First-principles data

HSE12s predicts that BaLa2Co (R3m) (remark: without LO-TO splitting) has a top optical phonon of 148 cm-1. r²SCAN predicts that PbCdSe2 (P4/nmm) has an energy of formation of -0.64 eV/atom. PBEsol+D3(BJ) predicts that trigonal LaPbSbO6 (P312, #149) (at 5 GPa) has a calculated smallest direct gap of 2.521 eV. r2SCAN+rVV10 predicts that rhombohedral BSe (R-3m, #166) has a calculated smallest direct gap of 3.255 eV. PET-OMat-S (machine-learned potential) gives orthorhombic TiV2Co6Sn3 (Immm, #71) (at 4 GPa) (remark: without LO-TO splitting) a top optical phonon of 278 cm-1. r²SCAN gives tetragonal AlRu2B2 (P4/mbm, #127) (remark: doubtful) a phonon-limited resistivity at 300 K of 168.3 μΩ cm. HISS predicts that orthorhombic ScInZr2N4 (Cmmm, #65) has a volume of 11.8 Å³/atom. HSEsol predicts that Cu3In (Pm-3m) (on the lattice of Ag3In) has a density of states within about 0.2 eV of the Fermi level of 0.254 states/eV per atom and a mean Fermi velocity of 13.60 10⁵ m/s. GGA-PBEsol gives rhombohedral BaIr2Cu (R3m, #160) (-1.2% biaxial strain in the (0001) plane) a lowest optical phonon at the zone centre (negative if imaginary) of 52.63 cm⁻¹. SevenNet-l3i5 (machine-learned potential) gives monoclinic Ca4Al3GaO10 (C2/m, #12) a transverse speed of sound in a polycrystal of 4.139 km/s and an elastic Debye temperature of 599.1 K. GGA-PBEsol predicts that rhombohedral HgAl4Sb4S (R3m, #160) has an energy of formation of -0.18 eV/atom. r2SCAN+rVV10 gives tetragonal BaFe2PAs (I4mm, #107) (+1.5% uniaxial strain along [100]) a volume of 18.4 Å³/atom. HSE predicts that tetragonal Zn2SnSiAs4 (I-42m, #121) (at 0.5 GPa) (remark: without LO-TO splitting) has a top optical phonon of 419 cm-1. r²SCAN gives orthorhombic KAuO2 (Cmcm, #63) a volume of 19.1 Å³/atom. Measurements on KAuO2 (Pmmm) find a volume of 15.75 Å³/atom (diffraction). MACE-MPA-0 (machine-learned potential) gives trigonal Ge4SiC3 (P3m1, #156) a lowest optical phonon at the zone centre (negative if imaginary) of 42.25 cm⁻¹. r²SCAN gives trigonal GaBP2 (P3m1, #156) (+3% biaxial strain in the (0001) plane, other dimensions held) a calculated smallest direct gap of 0.581 eV.